DFT results

| Formula | Symmetry | Functional | Result | expt. |
|---|---|---|---|---|
| Ba3Ta2Se9 | P21/c | DFT (LDA) | a-axis lattice constant 7.157 Å; cell parameter along the b axis 12.136 Å; lattice constant c 17.234 Å; β angle 97.48 deg | a = 7.358, b = 12.374, c = 17.593 Å (monoclinic Ba3TM2Se9 type, 273 K, single-crystal XRD, on the paper's own axes) |
| Na5Al3F14 | P4/mnc | rVV10 | a-axis lattice constant 7.032 Å; lattice constant c 10.439 Å | a = 7.02, c = 10.38 Å (K7_5) |
| wurtzite CdSe | P6_3mc | PBE0 | a-axis lattice constant 4.347 Å; lattice constant c 7.082 Å | a = 4.299, c = 7.01 Å (wurtzite, 298 K) |
| olivine Cd2GeO4 | - | r²SCAN+D3 | a-axis lattice constant 11.119 Å; cell parameter along the b axis 6.575 Å; lattice constant c 5.210 Å | a = 11.12, b = 6.57, c = 5.19 Å (diffraction, on the paper's own axes) |
| α-ThSi2-type LaSi2 | - | AM05 | a-axis lattice constant 4.266 Å; lattice constant c 13.798 Å | a = 4.272, c = 13.72 Å (ThSi2 type) |
| hcp Y | - | HSEsol | a-axis lattice constant 3.612 Å; lattice constant c 5.814 Å | a = 3.65, c = 5.73 Å (hexagonal) |
| ErSi | Cmcm | hybrid DFT (HSE06) | a-axis lattice constant 4.224 Å; cell parameter along the b axis 10.416 Å; lattice constant c 3.778 Å | a = 4.19, b = 10.35, c = 3.78 Å (diffraction, on the paper's own axes) |
| rock salt PbTe | Fm-3m | hybrid DFT (HSE06) | a-axis lattice constant 6.518 Å | a = 6.462 Å (cubic, 299 K) |
| B2 RuAl | Pm-3m | r²SCAN+D4 | a-axis lattice constant 2.975 Å | a = 2.992 Å (quoted from Fleischer et al.) |
| Ba2YGaTe5 | Cmc2_1 | r²SCAN+D3 | a-axis lattice constant 4.464 Å; cell parameter along the b axis 20.186 Å; lattice constant c 14.160 Å | a = 4.441, b = 20.035, c = 14.053 Å (153 K, diffraction, on the paper's own axes) |
| rock salt ZrN | Fm-3m | hybrid DFT (HSE06) | a-axis lattice constant 4.562 Å | a = 4.61 Å (rock salt) |
| uvarovite garnet Ca3Cr2Si3O12 | - | LAK | a-axis lattice constant 12.064 Å | a = 11.97 Å (uvarovite) |